First-principles data

InBN$_{2}$ (R3m)
functional: RPBE
CBM effective mass: 0.17 m0

ScAlN$_{2}$ (P$\bar{6}$m2)
functional: DFT (LDA)
heat of formation: -1.8 eV/atom

hexagonal tungsten monocarbide (P$\bar{6}$m2)
functional: DFT-PBE
stiffness matrix element C33: 971.7 GPa
stiffness matrix element C44: 307.8 GPa
VRH Poisson's ratio: 0.204
aggregate compressional wave velocity V$_{P}$: 7.070 km s⁻¹
transverse acoustic velocity v$_{T}$ in polycrystalline form: 4.313 km s⁻¹
θ$_{D}$ from elastic constants: 649.2 K
experimental value: C33 972 GPa (single crystal), C44 328 GPa (single crystal, ultrasonic pulse-echo), Poisson's ratio 0.22 (298 K), longitudinal speed of sound 6.89 km/s (ultrasonic), transverse speed of sound 3980 m/s, Debye temperature 621 K (calorimetric, per gram-atom of alloy, low-temperature heat capacity)

antiperovskite Sc$_{3}$InC (Pm$\bar{3}$m)
functional: SCAN
remark: doubtful
density of electronic states g(E) within roughly 0.2 eV on either side of the Fermi level: 0.108 states/eV per atom

zinc-blende BP (F-43m), +2.4% biaxial strain in the (110) plane, other dimensions held
functional: rSCAN
theoretical energy gap: 1.3 eV
experimental value: unstrained BP (F-43m): band gap 2.0 eV (300 K)

Mo4SSe7 (P3m1), +1.6% biaxial strain in the (0001) plane, other dimensions held
functional: SevenNet-l3i5+D3(BJ) (machine-learned potential)
energy relative to the unstrained structure: 6.429 meV/atom
average in-plane stress (tensile positive): 3.182 GPa

Mn$_{2}$SnTiO$_{6}$ (R3)
functional: PBE+U
CBM effective mass: 0.49 m0

Cu$_{3}$CrF$_{6}$ (I4/mmm)
functional: PBE+U
cell volume per atom: 13 Å^3/atom

Ni4InGaSn2 (Pmmm)
functional: DFT-r2SCAN
remark: doubtful: it includes the strain energy of another functional's geometry
heat of formation: -0.1 eV/atom

MgCd$_{2}$ZnTe$_{4}$ (Pm)
functional: DFT-PBEsol
cell volume per atom: 32 Å^3/atom

V$_{2}$FeNi$_{3}$Ga$_{2}$ (Pn$\bar{3}$m)
functional: DFT-PBE
cell length a: 5.795 Å

HfZrGe$_{2}$O$_{8}$ (I$\bar{4}$)
functional: DFT-PBE
remark: without LO-TO splitting
highest optical phonon frequency at Γ: 744 cm-1

SbVSe$_{4}$, ultrathin sheet
functional: DFT-PBEsol
magnetic moment per atom: 0.0 μ_B/atom

RhCoAu$_{2}$ (C2/m)
functional: DFT-PBE
magnetic moment per atom: 0.6 μ_B/atom

Ni3Sb (Pm-3m)
functional: DFT-PBE
volumetric mass density: 9.488 g/cm^3
avg. NN distance r$_{NN}$: 2.641 Å
cell length a: 3.736 Å
mean distance d$_{avg}$ of the 12 nearest atoms from the Sb site: 2.641 Å

Y$_{6}$TeO$_{12}$ (R$\bar{3}$)
functional: DFT-PBE
remark: doubtful
theoretical min. direct gap: 2.760 eV

w-indium mononitride, 4.5 GPa
functional: DFT-PBEsol
lowest optical-branch frequency at the BZ center (negative for an imaginary mode): 81.23 cm-1

PrZnSbO (P4/nmm)
functional: DFT (LDA)
maximum local spin moment: 1.905 Bohr magnetons

PtAgAu2 (P2/m)
functional: DFT-PBEsol
density of electronic states g(E) within roughly 0.4 eV on either side of the Fermi level: 0.389 states/eV per atom

4H hexagonal metallic silver, shear strain of +4.5% between the [0001] and [11$\bar{2}$0] directions
functional: rSCAN
remark: doubtful: the differences between the cells may be largely numerical noise or rounding
density of electronic states g(E) within roughly 0.2 eV on either side of the Fermi level: 0.261 states/eV per atom

BiVS$_{4}$ (P$\bar{6}$m2), uniaxial [11$\bar{2}$0] strain of +0.8%
functional: PBE+D3(BJ)
mean transverse normal strain: -0.312 %

BaAs$_{2}$ (P6/mmm), in the BaSi$_{2}$ lattice
functional: DFT-PBE
density of electronic states g(E) within roughly 0.2 eV on either side of the Fermi level: 0.336 states/eV per atom

Li$_{2}$NiV$_{2}$O$_{7}$ (P2$_{1}$)
functional: DFT-r2SCAN
maximum local spin moment: 1.670 Bohr magnetons

Pb$_{2}$HfZrO$_{6}$ (I4mm), (110) in-plane biaxial strain of +2%
functional: DFT-PBEsol
theoretical energy gap: 2.1 eV